Calculated properties

At the PBEsol level, the (100) surface of Ir2CuO6 in P42/mnm (8.9 Å film) shows a calculated Eg of 0.00 eV. At the HSE03 level, AlCuCo (100) in P21/m (3.8 Å film) shows a calculated Eg of 0.00 eV. According to vdW-DF-cx, Heusler Co2MnGa in Fm-3m has a calculated Eg of 0.00 eV. In the lab, it shows a band gap of 0 eV (L2_1 full Heusler, metallic, no gap). According to r2SCAN, LiGaSe2 in I-42d has a calculated Eg of 2.70 eV. When LiGaSe2 (I-42d) is measured, the band gap is 3.4 eV (powder, optical band gap). At the PBEsol level, CuYSe2 in P3m1 shows a calculated Eg of 0.96 eV. According to HSE06, Ba4SbBr5 (110) in C2/m (14.2 Å film) has a calculated Eg of 2.08 eV. At the HISS level, Fe2La2SiGe3 in Pm shows a calculated Eg of 0.00 eV. According to HSE06, InBaTeO6 in P312 has a calculated Eg of 0.00 eV.